DFT results

TiRu2Pt2Al3 (P4mm) | PBEsol | volume 14.0 Å^3/atom
Ca3Ir2Ga (R-3c), neutral Ir vacancy, 24-atom cell, from the pure elements | PBEsol | energy of formation 1.11 eV
MgZr3Pt2PdIn2 (Cm), neutral Zr vacancy defect (13-fold site), 27-atom cell, from the pure elements | PET-OMat-S (machine-learned potential) | energy of formation 2.17 eV
ZrV2SnSe8 (C2), sheet, 2 layers | rVV10 | E_vac − EF 5.56 eV
NaLiZnSe2 (110) surface (C2/m), 7.6 Å film | PBEsol | E_surf 0.54 J/m2
Pt2Sn3 (P63/mmc) | revTPSS | density of states within about 0.4 eV of the Fermi energy 0.325 states/eV per atom
Cu2GeS3 (Cmc21) | HSE06 | calculated maximum bandgap in the neighbourhood of the Fermi energy 1.650 eV | calculated gap between the highest occupied and lowest unoccupied levels 1.650 eV [lab value: Cu2GeS3 (Cc): band gap = 1.59 eV (exciton photoluminescence)]
Ga4AlN3P2 (100) surface (C2), 3.8 Å film | vdW-DF3-opt2 (remark: doubtful: it includes the strain energy of another functional's geometry) | E_surf 1.58 J/m2
SrRu2O6 (P-31m), F at the O position, 1 in 18 | r2SCAN+D3(BJ) | M_tot per cell 5 μB | largest on-site spin moment 1.594 μB
InAl4P2As3 (Imm2) | HSE06 | electron effective mass m* 0.37 m₀
K3Na3Cd3Sn2PbS12 (C2) | PBEsol (remark: doubtful: it relaxed to a cell whose proportions differ from the given one's by over 8%) | directionally averaged hole effective mass (harmonic mean) 0.847 m₀ | median optical transition energy E_med 5.314 eV | KNaCdSnS4–KNaCdPbS4 mixing energy (I-4 endmembers as reference) 0.147 meV per atom
Rb2MnI6 (Fm-3m), neutral I-on-Mn antisite, 36-atom cell | r²SCAN | M_tot per cell 10 μB | largest on-site spin moment 4.021 μB
Nb4W3 (R-3m), (0001) surface, 13.0 Å film | r2SCAN+SOC | density of states within about 0.2 eV of the Fermi energy 0.785 states/eV per atom
stannite Cu2CdGeTe4, Y at the Cd position, 1 in 4 | r2SCAN+rVV10 (remark: doubtful) | M_tot per cell 0.348 μB | largest on-site spin moment 0.046 μB
Ag3Zn3Ga2 (C2/m) | PBEsol | lowest ω_opt(Γ) (< 0 if imaginary) 29.03 cm-1
Cr3GaC (110) surface (Cmcm), 10.9 Å film | PBEsol (remark: doubtful: differences from other cells or methods may come from unequal k-meshes, smearings or other settings) | largest on-site spin moment 1.844 μB